{"formula": "Al16AsP15", "sg": "P2/m", "xc": "r2SCAN meta-GGA", "theoretical bandgap energy [eV]": 1.4}
{"formula": "B2 ScCu", "case": "spin-paired calculation", "xc": "r2SCAN meta-GGA", "atomic volume [A^3/atom]": 17, "expt.": "ScCu (Pm-3m): volume 17.26 Å³/atom (diffraction)"}
{"formula": "K2LiTi4Si8O24", "sg": "#2", "xc": "r2SCAN meta-GGA", "atomic volume [A^3/atom]": 12}
{"formula": "Ag15MgCd8AlGe7Se32", "sg": "#1", "xc": "HSEsol", "crystallographic density D_x [g/cm³]": 5.65, "energy relative to competing phases [meV/atom]": 23}
{"formula": "Ir3Pt5P3", "sg": "Pmmm", "xc": "r2SCAN meta-GGA", "bulk modulus B [GPa]": 259}
{"formula": "zinc-blende cadmium telluride", "sg": "#216", "xc": "r2SCAN+rVV10", "shear modulus G [GPa]": 14, "elastic modulus (E) [GPa]": 37, "expt.": "shear modulus 14 GPa (polycrystal, 298 K), Young's modulus 37 GPa (zincblende)"}
{"formula": "Sr2Ni2Zn", "sg": "#164", "xc": "r2SCAN+rVV10", "magnetic moment [μ_B/atom]": 0.0}
{"formula": "Zn2OH(OH)", "sg": "#36", "xc": "r2SCAN meta-GGA", "crystallographic density D_x [g/cm³]": 4.30}